First-principles data

Within HSE06, tetragonal CsRbBrI in P4/mmm is found to have a calculated largest gap near EF of 4.969 eV and a calculated energy gap between occupied and unoccupied states of 4.969 eV.
orthorhombic Hf₂RuPdBi₂ in Fdd2 was studied in HSE06, where its calculated largest gap near EF equals 0.631 eV and its calculated energy gap between occupied and unoccupied states equals 0.631 eV.
Within HISS, W substituting for Mg in MgGeAs2 in I-42d (1 in 10) is found to have a calculated largest gap near EF of 1.063 eV and a calculated energy gap between occupied and unoccupied states of 1.063 eV.
Within RS-DDH, a neutral O vacancy (site 4 of 6) in Ta2NbVO10 in Amm2 (28-atom cell) is found to have a calculated largest gap near EF of 3.151 eV, a calculated energy gap between occupied and unoccupied states of 3.151 eV, a total spin moment per cell of 2 μ_B and a highest spin moment of any atom of 0.779 μ_B.
Within r2SCANh, monoclinic Ba₂LaTaO₆ in C2/m is found to have a calculated largest gap near EF of 4.952 eV and a calculated energy gap between occupied and unoccupied states of 4.952 eV.
Within TASK, the Cr_Fe defect in monoclinic H₄FeO₂Br₂ in C2/m (substituted fraction x = 1/5) (remark: doubtful: the cells may differ in a second way, such as a distortion that only some of them made, so their differences needn't come from the stated change) is found to have a calculated largest gap near EF of 0.978 eV and a calculated energy gap between occupied and unoccupied states of 0.070 eV.
Within HSE06, α-Al₂O₃ is found to have a calculated largest gap near EF of 8.137 eV and a calculated energy gap between occupied and unoccupied states of 8.137 eV. In the lab, it shows a band gap of 8.7 eV (α, single crystal).
The Se_Cl defect in monoclinic ZnN₄H₈Cl₂ in C2/m (substituted fraction x = 1/6) was studied in GW (G₀W₀@r2SCAN), where its calculated largest gap near EF equals 3.392 eV and its calculated energy gap between occupied and unoccupied states equals 2.379 eV.
pyrite-type SiN₂ was studied in vdW-DF2, where its calculated largest gap near EF equals 4.997 eV and its calculated energy gap between occupied and unoccupied states equals 4.997 eV.
A neutral S vacancy (site 7 of 10) in Zr2Sn2PtS10 in P3m1 (45-atom cell) was studied in r2SCAN0, where its calculated largest gap near EF equals 2.142 eV and its calculated energy gap between occupied and unoccupied states equals 2.142 eV.
An atomically thin sheet of Hf₃Ti₂S₄Se₆ was studied in HSE06 (remark: doubtful), where its calculated largest gap near EF equals 0.921 eV and its calculated energy gap between occupied and unoccupied states equals 0.921 eV.
Within mTASK, the neutral V_Se defect (site 6 of 6) in a sheet of ScBiSb₂Se₆ (20-atom supercell) is found to have a calculated largest gap near EF of 1.006 eV and a calculated energy gap between occupied and unoccupied states of 1.006 eV.
The neutral Cd_Sn defect in rhombohedral CdZn₃Sn₂O₈ in R-3m (28-atom supercell) was studied in DD-PBE0 (remark: doubtful), where its calculated largest gap near EF equals 1.089 eV.
Within HSE06, the Bi_Ca defect (site 1 of 2) in monoclinic CaMoO₄ in C2/m (substituted fraction x = 1/4) is found to have a calculated largest gap near EF of 3.027 eV, a calculated energy gap between occupied and unoccupied states of 1.609 eV, a total spin moment per cell of 1 μ_B and a highest spin moment of any atom of 0.182 μ_B. When undoped CaMoO4 (tetragonal scheelite, I41/a) is measured, the band gap is 4.5 eV (single crystal, optical absorption).
Within HSE06, a neutral Cl vacancy in Fr2SiCl6 in Fm-3m (36-atom cell) is found to have a calculated largest gap near EF of 2.660 eV, a calculated energy gap between occupied and unoccupied states of 1.693 eV, a total spin moment per cell of 1 μ_B and a highest spin moment of any atom of 0.271 μ_B.
Within PBEsol, the As_P defect in orthorhombic IrPTe in Pbca (substituted fraction x = 1/8) is found to have a calculated largest gap near EF of 0.811 eV and a calculated energy gap between occupied and unoccupied states of 0.811 eV.